With GFN1-xTB (tight binding), we obtain for Ga2Al4PAs5 (P3m1, #156) a bulk modulus B of 64 GPa. With CHGNet 0.3.0 (machine-learned potential), we obtain for InGaP2 (Pmn2_1, #31) an atomic volume of 23.0 A^3/atom. With DFT-PBE, we obtain for CsCl-type RhAl a density of electronic states g(E) within roughly 0.2 eV on either side of the Fermi level of 0.278 states/eV per atom, an avg. Fermi velocity v_F of 5.488 10⁵ m/s, a G_VRH of 92.66 GPa, an E_Hill of 239.8 GPa, a C11 of 290.2 GPa and a C12 of 146.1 GPa. Calculations on rhombohedral BaTiO3 (R3m) (+0.8% uniaxial strain along [0001]) with DFT-PBEsol yield an a-axis length of 5.653 Å, a cell length c of 7.011 Å, a density ρ of 5.987 g/cm^3, a nearest-neighbor distance averaged over all atoms of 2.059 Å, a shortest O nearest-neighbour distance of 1.879 Å and a maximum first-shell bond length around oxygen of 1.879 Å. In experiments on unstrained BaTiO3 (R3m), a = 5.654, c = 6.954 Å (diffraction). In experiments on unstrained BaTiO3 (perovskite, P4mm), the density is 6 g/cm³ (approximate). Calculations on CuAlO2 (P4mm, #99) with DFT-PBEsol yield a density ρ of 4.870 g/cm^3, a nearest-neighbor distance averaged over all atoms of 1.926 Å, an a-axis length of 3.606 Å, a cell length c of 3.212 Å and a ⟨d⟩ from the Al site to its 4 NNs of 1.805 Å. As measured, CuAlO2 (rhombohedral, R-3m) has a density of 5.104 g/cm³ (X-ray). Calculations on βII-Li3VO4 (at 3 GPa) with DFT-HSE06 yield a theoretical smallest direct gap of 5.742 eV. In experiments on Li3VO4 (Pmn21) at ambient pressure, the optical gap is 3.87 eV (single crystal, UV-visible transmission edge). With DFT (LDA), we obtain for Ga3Al3PAs5 (P3m1, #156) a hole effective mass (harmonic mean over directions) of 0.190 m0. Calculations on gamma-Li2BeSiO4 (under biaxial strain of -1.5% in the (001) plane) with DFT-PBEsol yield a hole effective mass (harmonic mean over directions) of 2.101 m0, an energy relative to the unstrained structure of 2.338 meV atom⁻¹ and a mean biaxial stress (tension positive) of -2.411 GPa.